compound; space group; system; theory; remark; result; experimental value
In2GaAl3N6; Pm, no. 6; neutral indium-site vacancy (VIn) (site 2 of 2), 24-atom supercell; DFT-r2SCAN; -; "calculated largest spacing between adjacent energy levels near the Fermi level 0.533 eV; calculated energy gap between occupied and unoccupied states 0.239 eV"; -
HfZr2SnS8; P3m1, no. 156; bromine on the sulfur site (BrS) (site 1 of 8), substitution level 1/24; r²SCAN+D3(BJ); doubtful: the moment doesn't fit the electron count, so bands are partly filled on this k-mesh; "calculated largest spacing between adjacent energy levels near the Fermi level 0.897 eV; calculated energy gap between occupied and unoccupied states 0.000 eV"; -
InGa2TeSe2; P3m1, no. 156; -; r²SCAN+D3(BJ); -; "calculated largest spacing between adjacent energy levels near the Fermi level 0.545 eV; calculated energy gap between occupied and unoccupied states 0.545 eV"; -
CdHg4As2I4; P21; neutral Hg vacancy (site 4 of 4), 44-atom cell; MS1; -; "calculated largest spacing between adjacent energy levels near the Fermi level 0.984 eV; calculated energy gap between occupied and unoccupied states 0.087 eV"; -
KBa2O6I; R-3, no. 148; calcium on the potassium site (CaK), substitution level 1/4; DFT-HSE06; -; "calculated largest spacing between adjacent energy levels near the Fermi level 4.152 eV; calculated energy gap between occupied and unoccupied states 0.000 eV"; -
cadmium silicon phosphide chalcopyrite; -; -; rev-vdW-DF2; -; "calculated largest spacing between adjacent energy levels near the Fermi level 1.328 eV; calculated energy gap between occupied and unoccupied states 1.328 eV"; band gap = 2.3 eV (chalcopyrite)
MgZn3Se2Te2; P3m1; Al substituting for Zn (next to 1 Se and 3 Te), 1 in 12; r²SCAN+rVV10; -; "calculated largest spacing between adjacent energy levels near the Fermi level 1.281 eV; calculated energy gap between occupied and unoccupied states 0.000 eV"; -
niobium oxytribromide; P-421m, no. 113; -; DSH; -; "calculated largest spacing between adjacent energy levels near the Fermi level 3.863 eV; calculated energy gap between occupied and unoccupied states 3.863 eV"; -
IGZO; R3m, no. 160; -; HISS; -; "calculated largest spacing between adjacent energy levels near the Fermi level 4.124 eV; calculated energy gap between occupied and unoccupied states 4.124 eV"; InGaZnO4 (R-3m): band gap = 3.27 eV (powder, optical gap)
MgZn4O5; Immm, no. 71; -; r²SCAN+rVV10; -; "calculated largest spacing between adjacent energy levels near the Fermi level 2.008 eV; calculated energy gap between occupied and unoccupied states 2.008 eV"; Mg0.2Zn0.8O (wurtzite, P63mc): band gap = 3.58 eV (film, 300 K, UV-Vis transmittance and reflectance)
zinc oxide; F-43m, no. 216; lead on the zinc site (PbZn), with 6.25% lead; DD-PBE0; -; "calculated largest spacing between adjacent energy levels near the Fermi level 2.717 eV; calculated energy gap between occupied and unoccupied states 2.717 eV"; undoped ZnO (zinc blende, F-43m): band gap = 3.27 eV
Zn4STe3; R3m, no. 160; neutral antisite zinc on the tellurium sublattice (ZnTe) (site 3 of 3), 32-atom supercell; DFT-HSE06; doubtful; calculated largest spacing between adjacent energy levels near the Fermi level 0.672 eV; -